Computed values

formula, symmetry, case, theory, remark, result, experimental value
TaW4Cr4, I4/mmm, "biaxially strained by +2% in the (001) plane, cell otherwise fixed", PBEsol, -, "near-Fermi-level density of states (DOS, window half-width ≈ 0.2 eV) 0.562 states/eV per atom; strain energy per atom 22.09 meV atom⁻¹; avg. in-plane stress (+ = tension) 12.11 GPa", -
LuAuSi, P-6m2, +0.75% uniaxial strain parallel to [0001], MS0, -, average volume per atom 19 Å^3/atom, unstrained LuAuSi (P-6m2): volume 18.79 Å³/atom (diffraction)
Ta2Se3, P21/m, -1.5% (100) biaxial strain, HISS, -, "near-Fermi-level density of states (DOS, window half-width ≈ 0.2 eV) 0.256 states/eV per atom; strain energy per atom 5.557 meV atom⁻¹; avg. in-plane stress (+ = tension) -2.732 GPa", -
ScV2, P6/mmm, +3% (0001) biaxial strain, HSE06, -, "near-Fermi-level density of states (DOS, window half-width ≈ 0.2 eV) 0.559 states/eV per atom; mean Fermi speed 3.991 10⁵ m/s; strain energy per atom 25.65 meV atom⁻¹; avg. in-plane stress (+ = tension) 7.963 GPa", -
TiRu2RhAl2, P4mm, -, PBEsol, -, calculated electronic band gap 0.0 eV, -
SrSi2-type barium disilicide, -, +1.5% (001) biaxial strain, PBEsol, -, strain energy per atom 3.045 meV atom⁻¹; avg. in-plane stress (+ = tension) 1.348 GPa, -
SrCaFeGeO6, F-43m, -, AM05, -, net spin moment 0.4 μ_B/atom, -
C6N6S3, P21/m, -, r2SCAN+D3(BJ), -, average volume per atom 16 Å^3/atom, C6N6S3 (Pbca): volume 18.88 Å³/atom (diffraction)
güggenite (MgCu2O3), -, +0.5% uniaxial strain parallel to [100], PBEsol+DMFT, -, long-time d-shell moment in the paramagnet (maximum over sites) 0.855 μB; largest instantaneous d-shell magnetic moment 0.938 μB, -
SrBiFeNbO6, R3, -0.75% biaxial strain in the (0001) plane, PBE0-1/3, -, net spin moment 0.4 μ_B/atom, -
Co2PtNi, Amm2, -4.5% (100) biaxial strain, PBEsol, doubtful, avg. in-plane stress (+ = tension) -27.53 GPa, -
Al5GaPAs2Sb3, Cm, -, PBEsol, -, average volume per atom 25 Å^3/atom, -
PuRu, Pm-3m, +1.6% uniaxial strain along [110], PET-OMat-S (machine-learned potential), -, softest optical mode frequency at q = 0 (negative if unstable) 113.9 cm-1, -
SrMg2Li6, Immm, -, MACE-MPA-0 (machine-learned potential), -, E_form 0.1 eV/atom, -
Pd7In, I4/mmm, -1.5% uniaxial strain along [001], MS-B86bl, -, calculated electronic band gap 0.0 eV, -
tetragonal rutile vanadium dioxide, -, applied [110]–[001] shear of +1.12%, MS-B86bl, -, "near-Fermi-level density of states (DOS, window half-width ≈ 0.2 eV) 0.437 states/eV per atom; spin polarization near the Fermi level 100 %; largest local magnetic moment (spin contribution) 1.124 μB", -